ordered HfS1.75Se0.25 [#6] by PET-OMAD-S+D3(BJ) (machine-learned potential) → V/N 20.9 Å³/atom
CuGe3Te4 [#65], [001] axis strained uniaxially by +1.6% by LDA → V/N 23.8 Å³/atom
MoN [#194] by BLYP → V/N 10.6 Å³/atom [measured: MoN (P63mc): volume = 10.01 Å³/atom (diffraction)]
Pt2AgZn [#47], biaxial ε∥ = -2%, (100) plane by GGA-PBEsol → V/N 14.6 Å³/atom
LiZrNbAg [#25], biaxial ε∥ = +2%, (100) plane by r²SCAN → V/N 18.6 Å³/atom
PtNiSi2 [P21], +1% biaxial strain in the (001) plane by CHGNet 0.3.0 (machine-learned potential) → V/N 14.0 Å³/atom
NbRuSi [#216] by GGA-PBE → V/N 17.2 Å³/atom
BaCr2As2 [#139] by GGA-PBE (remark: not the ground state) → V/N 22.0 Å³/atom